Within PET-OMat-S (machine-learned potential), HfMoN2 (space group #156) is found to have a shear modulus (Hill average) of 147.4 GPa, a Young's modulus (Hill average) of 374.4 GPa, an elastic constant C11 of 404.6 GPa, an elastic constant C12 of 122.6 GPa, an elastic constant C13 of 231.2 GPa and an elastic constant C33 of 570.4 GPa. Within rigid-ion Morse (force field), BaSrZr2O6 (space group #38) (remark: doubtful) is found to have a shear modulus (Hill average) of 101.7 GPa, a Young's modulus (Hill average) of 256.9 GPa, a Poisson's ratio (Hill average) of 0.263, a longitudinal speed of sound in a polycrystal of 7.428 km/s, a transverse speed of sound in a polycrystal of 4.211 km/s and an elastic Debye temperature of 570.7 K. Within MACE-MPA-0 (machine-learned potential), Al3AsSb2 (space group P3m1) is found to have a shear modulus (Hill average) of 26.25 GPa, a Young's modulus (Hill average) of 68.26 GPa, an elastic constant C11 of 95.64 GPa, an elastic constant C12 of 37.67 GPa, an elastic constant C13 of 35.10 GPa and an elastic constant C33 of 105.4 GPa. Cu2ScGaO4 (space group #164) was studied in MACE-MPA-0 (machine-learned potential), where its shear modulus (Hill average) equals 45.50 GPa, its Young's modulus (Hill average) equals 122.3 GPa, its elastic constant C11 equals 184.9 GPa, its elastic constant C12 equals 76.52 GPa, its elastic constant C13 equals 89.40 GPa and its elastic constant C33 equals 347.1 GPa. Within MACE-MPA-0 (machine-learned potential), zinc-blende HgSe is found to have a shear modulus (Hill average) of 13.29 GPa, a Young's modulus (Hill average) of 35.90 GPa, an elastic constant C11 of 48.88 GPa, an elastic constant C12 of 35.49 GPa and an elastic constant C44 of 20.99 GPa. Experimentally, it has a shear modulus of 14.8 GPa (isotropic average of measured elastic constants), a C11 of 62.2 GPa (zinc blende, 292 K, ultrasound), a C12 of 44 GPa (300 K) and a C44 of 22 GPa (at 300 K, by pulse-echo sound-velocity measurements). Within SevenNet-l3i5 (machine-learned potential), CaHgF4 (space group #65) is found to have a shear modulus (Hill average) of 12.61 GPa and a Young's modulus (Hill average) of 35.40 GPa. Within PBE, In2PSb (space group #156) is found to have a shear modulus (Hill average) of 22.09 GPa, a Young's modulus (Hill average) of 56.89 GPa, an elastic constant C11 of 74.86 GPa, an elastic constant C12 of 32.98 GPa, an elastic constant C13 of 23.41 GPa and an elastic constant C33 of 93.67 GPa. Fe2Co5Ni3 (space group #156) was studied in SevenNet-0 (machine-learned potential), where its shear modulus (Hill average) equals 66.52 GPa, its Young's modulus (Hill average) equals 176.9 GPa, its elastic constant C11 equals 273.4 GPa, its elastic constant C12 equals 119.4 GPa, its elastic constant C13 equals 94.20 GPa and its elastic constant C33 equals 414.8 GPa.